DFT results

With r2SCAN+U, we obtain for MgNi₄O₈ (No. 166) a calculated band gap of 0.78 eV.
Calculations on Rb2PtTe2 (Immm) with r2SCANh yield a calculated band gap of 1.72 eV.
Calculations on B₂MgO₄ (No. 15) with HSE yield a calculated band gap of 8.75 eV.
With HSE, we obtain for BiO₄P (No. 11) a calculated band gap of 5.29 eV. In experiments on BiO4P (P21/m), the band gap is 4.54 eV (powder, diffuse reflectance).
Calculations on Ru2O5 (C2/c) with r²SCAN yield a calculated band gap of 0.00 eV.
Calculations on FeMnP₂ (No. 26) with r²SCAN yield a calculated band gap of 0.00 eV.
With HSE, we obtain for AsLiO₄Sr (No. 169) a calculated band gap of 6.08 eV.
Calculations on Ga₂GeSe (No. 122) with HSE yield a calculated band gap of 1.28 eV.
Calculations on Ca₅Ga₆O₁₄ (No. 36) with DD-r2SCANH with spin-orbit coupling yield a calculated band gap of 6.51 eV.
Calculations on HgPSb (No. 24) with HSE yield a calculated band gap of 0.00 eV.
With r²SCAN, we obtain for SiSn₃Zr₅ (No. 193) a calculated band gap of 0.00 eV.
With HSE, we obtain for BaCd₂O₈P₂ (No. 148) a calculated band gap of 4.47 eV.